DFT-PBE gives NbV<sub>2</sub>MoO<sub>6</sub> [R3] (remark: doubtful) a net magnetization of 0.30 Bohr magnetons per atom.
DFT (r2SCAN) predicts that Hf<sub>Y</sub> in YRu<sub>2</sub>Si<sub>2</sub> [I4/mmm] (1 in every 5 substituted) has a D(E) averaged from about 0.4 eV below to about 0.4 eV above E<sub>F</sub> of 0.422 states/eV per atom.
hybrid DFT (HSE06) gives a two-dimensional structure of GePtS<sub>2</sub>Se<sub>2</sub> a calculated widest band gap in the vicinity of the Fermi level of 1.897 eV and a calculated energy gap between occupied and unoccupied states of 1.897 eV.
PW91 gives the (100) surface of TiNbSi<sub>2</sub> [Immm] (3.6 Å thick film) a D(E) averaged from about 0.2 eV below to about 0.2 eV above E<sub>F</sub> of 1.142 states/eV per atom.
DFT (LDA) predicts that a two-dimensional structure of CuScAsCl [R3m] (1 ML) has a net magnetization of 0.00 Bohr magnetons per atom.
PBE+D3(BJ) gives a neutral H interstitial in Mg3H4Se5 [P-3m1] (36-atom cell) a displacement d<sub>max</sub> of the most displaced host atom of 2.721 Å.
DFT-PBEsol predicts that a neutral Si vacancy (site 1 of 4) in Si4CGe3 [R3m] (32-atom cell) has a D(E) averaged from about 0.4 eV below to about 0.4 eV above E<sub>F</sub> of 0.216 states/eV per atom.
DFT-PBEsol predicts that In<sub>Si</sub> (site 2 of 2) in y-YDS (1 in every 8 substituted) has a net magnetic moment of the simulation cell (spin only) of 1 Bohr magnetons and a largest on-site spin moment of 0.106 Bohr magnetons.
PET-OMat-S (machine-learned potential) predicts that TiVMnFe [P4mm] has a C44 of 70.74 GPa, a VRH Poisson's ratio of 0.293, a v<sub>L</sub> (polycrystal) of 6.810 km s⁻¹, an aggregate shear-wave velocity V<sub>S</sub> of 3.682 km s⁻¹ and a θ<sub>D</sub> from elastic constants of 528.8 K.
DFT-PBE predicts that the (11-20) surface of ordered ZnSe<sub>0.5</sub>Te<sub>0.5</sub> [P3m1] (4.2 Å thick film) has a calculated band gap of 2.65 eV. When bulk ZnSe0.5Te0.5 (alloy, F-43m) is measured, the band gap is 2.3 eV.
rev-vdW-DF2 gives a two-dimensional structure of ordered SnS<sub>0.75</sub>Se<sub>1.25</sub> [Pm] (2L) a calculated band gap of 0.69 eV.
DFT-PBEsol gives MgCdZn<sub>2</sub>O<sub>4</sub> [Amm2] (remark: doubtful) a total (electronic + ionic) dielectric constant of 9.7.
DFT-PBEsol predicts that the (110) surface of MgO [Fm-3m] (7.5 Å film) has an ionisation energy of 4.73 eV. As measured, MgO (Fm-3m) has an ionisation energy of 9.1 eV (UPS).
DFT (LDA) gives the (11-20) surface of Al2PAs [R3m] (7.9 Å film) an ionisation energy of 5.57 eV.
DFT (r2SCAN) predicts that rubidium replacing potassium (10-fold site) in K₄HgP₂ [#166] (sublattice concentration 1/16) has a substitution energy E<sub>sub</sub> of 0.07 eV.
PW91 predicts that copper (Cu) [Fm-3m] has a calculated band gap of 0.00 eV. As measured, it has a band gap of 0 eV (a metal, no gap).